First-principles data

compound & space group & case & theory & remark & result & lab value \\
\hline
hexagonal VTaC2 & P-6m2 & - & SevenNet-l3i5 (machine-learned potential) & - & lowest optical phonon at the zone centre (negative if imaginary) 158.2 cm⁻¹ & - \\
TiO2-II & Pbcn & - & GFN1-xTB (tight binding) & - & volume 9.2 Å³ per atom & TiO2 (P42/mnm): volume = 10.38 Å³/atom (diffraction) \\
CaPbTi2O6 & Pmm2 & - & SevenNet-l3i5 (machine-learned potential) & doubtful: it relaxed to a cell whose proportions differ from the given one's by over 8% & bulk modulus 66 GPa & - \\
Ti3SiO8 & C2/m & - & GGA-PBEsol & - & theoretical smallest direct gap 1.448 eV & - \\
Mg6SiSnGe & Imm2 & - & LDA (VWN) & doubtful: the gap is so narrow that the bands may be crossed or inverted & theoretical band gap 0.06 eV & - \\
TiMoAl4 & P2/c & - & r²SCAN & - & formation energy -0.27 eV per atom & - \\
RuNbO4 & P21/c & - & GGA-PBE & doubtful & density of states within about 0.4 eV of the Fermi level 0.579 states/eV per atom; spin polarisation near the Fermi level -16.91 % & - \\
monoclinic HgZn7SeTe7 & Pm & uniaxially strained by -1% along [001] & Stillinger-Weber (force field) & - & energy relative to the unstrained cell 0.590 meV/atom; uniaxial stress, positive in tension -0.660 GPa & - \\